Computed values

NaMgTlF4 (space group I4mm) / rSCAN (remark: doubtful: it includes the strain energy of another functional's geometry) / ΔHf -3.0 eV per atom
tellurium (space group P3121), +1.5% shear strain between [0001] and [1-100] / vdW-DF3-opt1 (remark: doubtful: it relaxed to a cell whose proportions differ from the given one's by over 8%) / computed lowest direct bandgap 0.019 eV [lab value: unstrained Te (P3221): band gap 0.33 eV]